DFT results

SrLiSn (P63/mmc), +1.5% biaxial strain in the (0001) plane, other dimensions held by TPSS → strain energy per atom 3.317 meV atom⁻¹, mean in-plane stress σ∥ (positive = tensile) 1.209 GPa
cesium potassium tin chloride CsKSnCl6 (P42/mmc, tetragonal) by HSE06@PBE → computed band gap Eg 3.86 eV
rhodochrosite (MnCO3) by MS2 → highest spin moment of any atom 4.551 μB [experiment: ordered moment 5 μB (calcite, for Mn)]
NiZnSn2 (P-3m1) by optB86b-vdW → cell volume per atom 19.2 A^3/atom
AlB2N3 (Imm2) by PBE+D3(BJ) → electron band mass 0.41 m_e
Fe3Rh4In (Pmmm) by PBE → D(EF) 1.000 states/eV per atom, spin polarization near the Fermi level -79.25 %, highest spin moment of any atom 3.195 μB
intermetallic MoCuAl (Imma, orthorhombic), at 12 GPa by PBEsol → density of states within about 0.2 eV of the Fermi energy 0.713 states/eV per atom
SnC2O6 (C2, monoclinic) by PBEsol → lowest Γ-point phonon frequency excluding acoustic modes (imaginary reported as negative) 83.76 cm⁻¹
Al4NPAs2 (R3m, rhombohedral), at 3 GPa by GFN1-xTB (tight binding) → cell volume per atom 18.6 A^3/atom
HgInAsS3 (Cc, monoclinic), +1.5% biaxial strain in the (001) plane by PBE → maximum distance from As to its first-shell neighbors 2.360 Å, strain perpendicular to the (001) plane -2.256 %
ordered W0.25Mo0.75S2 (P-6m2, hexagonal), -1.6% biaxial strain in the (0001) plane by TPSS → computed Eg^dir 1.575 eV
B6AsSb5 (Cm, monoclinic) by MACE-MPA-0 (machine-learned potential) → elastic Debye temperature θD 390.3 K
Ga2NAs (P-4m2), +2.25% shear strain between [001] and [110] by PET-OMat-S (machine-learned potential) → strain energy per atom 1.439 meV atom⁻¹, shear stress σs 1.288 GPa
intermetallic NbVNi6 (C2/m, monoclinic), +2% uniaxial strain along [001] by PBEsol → cell volume per atom 11.4 A^3/atom
NiCu8Sb3 (I-4m2), -1% uniaxial strain along [001] by PET-MAD-S 1.6 (machine-learned potential) → cell volume per atom 14.2 A^3/atom
InAuO (Cmme), at 12 GPa by MACE-MPA-0 (machine-learned potential) (remark: doubtful: it relaxed to a cell whose proportions differ from the given one's by over 8%) → cell volume per atom 17.1 A^3/atom
Sr2CsAsI2 (P-6m2, hexagonal) by rSCAN → cell volume per atom 41.3 A^3/atom
Ti2CN (P4/mmm), +3% biaxial strain in the (001) plane by rSCAN (remark: doubtful: it includes the strain energy of another functional's geometry) → strain energy per atom 22.14 meV atom⁻¹
Ti2CSe2 (I4/mmm, tetragonal) by rev-vdW-DF2 → cell volume per atom 19.3 A^3/atom
beta-Ga by PET-OMat-S (machine-learned potential) (remark: doubtful: it relaxed to a cell whose proportions differ from the given one's by over 8%) → cell volume per atom 19.3 A^3/atom [experiment: volume 18.54 Å³/atom (248 K, diffraction)]
TaCuS2 (P63mc), +1.5% biaxial strain in the (0001) plane by PBE → strain perpendicular to the (0001) plane -0.989 %
orthorhombic InS (Pnnm, orthorhombic) by PBEsol → computed Eg^dir 1.470 eV [experiment: smallest direct gap 2.58 eV (orthorhombic, single crystal, 10 K, optical absorption)]
magnesium tin oxide MgSn7O8 (R3m, rhombohedral) by SevenNet-l3i5+D3(BJ) (machine-learned potential) → enthalpy of formation -1.21 eV atom⁻¹
strontium hafnium titanium oxide Sr2HfTiO6 (P4mm, tetragonal) by SevenNet-0 (machine-learned potential) → cell volume per atom 13.3 A^3/atom